First-principles data

ordered Mg<sub>0.2</sub>Cd<sub>0.8</sub>Te [I-4m2] was studied in TASK, where its directionally averaged hole effective mass (harmonic mean) equals 0.335 m0.

Within PBEsol, Cd4SnS5 [I4/mmm] is found to have a lowest ω<sub>opt</sub>(Γ) (< 0 if imaginary) of 40.28 1/cm.

Mg₃AsBr₃ [Pm, no. 6] was studied in r2SCAN, where its lowest ω<sub>opt</sub>(Γ) (< 0 if imaginary) equals 38.36 1/cm, its mean electronic dielectric constant ε<sub>∞</sub> equals 3.570 and its n<sub>∞</sub> (orientational average) equals 1.889.

silicon-III (under biaxial strain of +0.5% in the (110) plane) was studied in PBEsol (remark: metallic, and in good metals electrons carry most of the heat; the lattice part leaves out scattering by electrons, so may be too high), where its lowest ω<sub>opt</sub>(Γ) (< 0 if imaginary) equals 150.1 1/cm, its isotropic average of the lattice thermal conductivity tensor at 300 K equals 15.37 W m-1 K-1 and its lattice thermal conductivity (κ<sub>xx</sub> + κ<sub>yy</sub> + κ<sub>zz</sub>)/3 at 300 K with one isotope per element equals 15.64 W m-1 K-1. In the lab, unstrained Si (Ia-3) shows a thermal conductivity of 20 W/(m K) (polycrystal, 300 K, measured total).